Calculated properties

With r²SCAN, we obtain for BeLaB3O7 [Pc] a mean linear thermal expansion coefficient at 300 K within the full quasi-harmonic approximation (r2SCAN) of 7.2 ppm/°C and an absolute ratio of negative- to positive-Grüneisen mode contributions to thermal expansion at 300 K, calculated with r²SCAN of 0.00 %. With r²SCAN+DMFT at 600 K with a fixed double counting, paramagnetic, with an assumed rate for phonons, we obtain for Co3TiO8 (cobalt titanium oxide) [P21/c] (double counting: fixed, bands: r2scan, kelvin: 600) an electrical resistivity ρ of the paramagnetic phase at 600 K from DMFT of 380 uOhm cm. Calculations on La2InF (lanthanum indium fluoride) [P4/nmm] with r²SCAN yield an E_form of -1.71 eV atom⁻¹. With r²SCAN+U, we obtain for TbFeO3 [R3c] an average volume per atom of 11.7 Å³ per atom. In experiments on TbFeO3 (Pnma), the volume is 11.39 Å³/atom (diffraction). With r²SCAN, we obtain for the (0001) surface of Re2CrMgLi2B6P12 [P31m] (treated as non-magnetic) a surface formation energy of 0.97 J m⁻². With HSE06 with spin-orbit coupling where it matters, we obtain for HgSnF6 (mercury tin fluoride) [P-1] (carriers: electrons) a m_e* of 0.43 m₀. Calculations on the (131) surface of MgHf5N6 [C2/m] with r²SCAN yield a surface formation energy of 1.65 J m⁻². Calculations on SnNa4GeBr2Cl6 [P1] with r²SCAN+rVV10 yield a total magnetic moment per atom of 0.00 μ_B/atom.